{"compound": "VIr3", "space_group": "Pm-3m", "system": "(221) surface", "method": "DFT (r2SCAN)", "surface energy per unit area [J/m²]": 3.07}
{"compound": "MgZnSnO4", "space_group": "Imma", "method": "DFT (r2SCAN)", "lattice thermal conductivity along the most conductive direction at 300 K (BTE, r2SCAN) [W/(m K)]": 24.04}
{"compound": "Ca3PbTi4O12", "space_group": "Pm", "method": "the Bethe-Salpeter equation (on r2SCAN's bands)", "Bethe-Salpeter binding energy E_b of the first singlet exciton [eV]": 0.267, "splitting between the lowest singlet and the first non-dark singlet [meV]": 94}
{"compound": "Ca3InSbO7", "space_group": "I4mm", "method": "HSE06 with spin-orbit coupling", "spin splitting at the bottom of the conduction band with the HSE06 hybrid functional [meV]": 0.000, "HSE06 band-gap energy (SOC included) [eV]": 2.44, "VBM spin splitting (HSE06) [meV]": 0.000, "Rashba spin-orbit coupling parameter at the top of the valence band in HSE06 [eV Å]": 0.03, "CBM Rashba splitting coefficient calculated with HSE06 [eV Å]": 0.0358, "HSE06+SOC band gap indirectness (E_dir − E_g) [eV]": 1.53}
{"compound": "Hg3Bi4Sb2", "space_group": "P-1", "method": "r2SCAN+rVV10", "hyperbolic bandwidth [eV]": 0.00, "metric chroma (C*)": 1, "lightness L*": 89, "CIELAB a*": 0.00, "b* component in CIE L*a*b* color space": 1, "minimum plasma energy over polarizations [eV]": 2.30}
{"compound": "rhombohedral tetraaluminium tricarbide", "expt.": "highest zone-centre phonon 864.4 cm⁻¹ (powder, Raman)", "method": "hybrid DFT (HSE06)", "remark": "without LO-TO splitting", "highest Γ-point phonon frequency [cm-1]": 891}
{"compound": "ilmenite-type zinc metatitanate", "space_group": "R-3", "method": "G₀W₀@r2SCAN, with spin-orbit coupling where it matters, averaged at 300 K, over all directions", "average hole effective mass (G0W0) [m0]": 1.60}
{"compound": "Gd2O2Te", "space_group": "I4/mmm", "system": "(001) surface", "method": "DFT (r2SCAN)", "remark": "may be polar", "surface energy per unit area [J/m²]": 1.57}
{"compound": "Bi5S7 (10-1)", "space_group": "C2/m", "method": "r2SCAN+rVV10", "remark": "perhaps lowered by a distortion", "surface energy per unit area [J/m²]": 0.40}
{"compound": "AsSe2", "space_group": "P21", "method": "r2SCAN+rVV10", "bulk modulus K [GPa]": 18}
{"compound": "tripotassium hexafluorogallate", "space_group": "Fm-3m", "expt.": "volume 16.26 Å³/atom (diffraction)", "method": "r2SCAN+rVV10", "volume [A^3/atom]": 16.1}
{"compound": "rutile tin(IV) oxide", "system": "spin-unpolarized", "expt.": "SnO2 (P42/mnm): volume 11.91 Å³/atom (diffraction)", "method": "DFT (r2SCAN)", "volume [A^3/atom]": 12.1}
{"compound": "Pd2InO4", "space_group": "I4_1/a", "method": "Boltzmann equation in r2SCAN", "off-diagonal fraction κ_OD/κ_L at 300 K (BTE, r2SCAN) [%]": 4.17, "average phonon linewidth-to-frequency ratio at 300 K from the Boltzmann transport equation with r2SCAN [%]": 1.18}
{"compound": "TaNbCo", "space_group": "Fmmm", "method": "DFT (r2SCAN)", "calculated energy gap [eV]": 0.00}
{"compound": "MnFe5Al6", "space_group": "P4/mmm", "system": "(111) surface", "method": "DFT (r2SCAN)", "surface energy per unit area [J/m²]": 1.91}
{"compound": "NiO", "space_group": "Fm-3m", "expt.": "bulk modulus 205 GPa", "method": "r2SCAN+U, Reuss's bound at 300 K", "Reuss bound on the bulk modulus at T = 300 K calculated with r²SCAN+U [GPa]": 202.5}
{"compound": "Hf6ON", "space_group": "R-3", "method": "Meep, on r2SCAN", "ER of the wire-grid polarizer (WGP) at 248 nm [dB]": 23.6, "transmission of the wire grid at 248 nm [%]": 44}
{"compound": "LaPdTl", "space_group": "P-62m", "method": "DFT (r2SCAN)", "density ρ [g/cm3]": 10.12, "formation energy ΔE_cp relative to the most competing phases [meV atom⁻¹]": -33, "cohesive energy E_c [eV/atom]": 4.12, "electronic density of states at the Fermi level N(E_F) [per eV per atom]": 0.71}
{"compound": "Ti5GeSi2", "space_group": "Cmcm", "method": "DFT (r2SCAN)", "density ρ [g/cm3]": 4.91, "formation energy ΔE_cp relative to the most competing phases [meV atom⁻¹]": -2, "cohesive energy E_c [eV/atom]": 5.37, "electronic density of states at the Fermi level N(E_F) [per eV per atom]": 0.50}
{"compound": "Y3InN", "space_group": "Pm-3m", "method": "linear response in r2SCAN", "electron-phonon coupling constant λ": 0.21}
{"compound": "wurtzite zinc monosulfide", "method": "DFT (r2SCAN)", "largest longitudinal-mode acousto-optic figure of merit [10⁻¹⁵ s³/kg]": 1.48, "max. Brillouin FOM (n⁷p²/ρv) [10⁻⁹ m² s/kg]": 61.5, "pressure coefficient of the mean refractive index [10⁻³ per GPa]": 0.71, "stress-optical constant C_max [per TPa]": 13.46}
{"compound": "Ca4Bi2O9", "space_group": "P-3c1", "method": "hybrid DFT (HSE06)", "calculated energy gap [eV]": 3.31}
{"compound": "CuZnGaSe3", "space_group": "Cm", "method": "DFT (r2SCAN)", "net magnetic moment μ [μB per atom]": 0.00}
{"compound": "Be2TeSe", "space_group": "P-4m2", "method": "r2SCAN+rVV10", "enthalpy of formation [eV/atom]": -0.66}
{"compound": "Ti2V3C5", "space_group": "C2/m", "method": "isotropic Eliashberg theory in PBEsol", "superconducting critical temperature T_c from the isotropic Eliashberg equations [K]": 6.9}
{"compound": "Zn5In2Te8", "space_group": "C2", "system": "temperature: 900, bands: hse06, carriers: electrons, doping: 19", "method": "strained cells' levels (r2SCAN, without spin-orbit coupling)", "conduction-band deformation potential [eV]": 4.5}
{"compound": "Mn2CoPb3", "space_group": "Cmmm", "method": "DFT (r2SCAN)", "largest atomic magnetic moment [μ_B]": 3.91, "magnetisation μ_0M [T]": 0.82, "energetic preference for ferromagnetism over the lowest-lying alternative ordering [meV per magnetic atom]": 43}
{"compound": "CsZn4P3", "space_group": "P4/mmm", "method": "r2SCAN+rVV10", "lattice thermal conductivity along the a axis at 300 K from the Boltzmann transport equation with r2SCAN [W/(m K)]": 3.01, "phonon thermal conductivity along b at 300 K from r²SCAN Boltzmann transport calculations [W/(m K)]": 3.01, "lattice thermal conductivity along the c axis at 300 K (BTE, r2SCAN) [W/(m K)]": 1.29, "κ-weighted median phonon MFP (r2SCAN, BTE, 300 K) [nm]": 15.8, "average LTC at 300 K excluding isotope scattering, from r2SCAN Boltzmann transport calculations [W/(m K)]": 2.46, "four-phonon scattering fraction for heat-carrying modes at 300 K from the Boltzmann transport equation with r2SCAN [%]": 13.6}
{"compound": "Ba3SrZn2W2O12 (11-20)", "space_group": "R3m", "method": "DFT (r2SCAN)", "surface energy per unit area [J/m²]": 1.01}
{"compound": "Nb5Se4", "space_group": "I4/m", "method": "DFT (r2SCAN)", "volume [A^3/atom]": 18.9}
{"compound": "Pb2TiO4", "space_group": "Pnma", "method": "hybrid DFT (HSE06)", "calculated energy gap [eV]": 3.54}
{"compound": "Cd2Ti3O8", "space_group": "P63mc", "method": "r2SCANh", "optical dielectric constant": 4.75, "lowest Γ-point optical vibrational wavenumber [cm-1]": -68, "highest zone-centre phonon wavenumber with the longitudinal-optical (LO) correction [cm-1]": 736}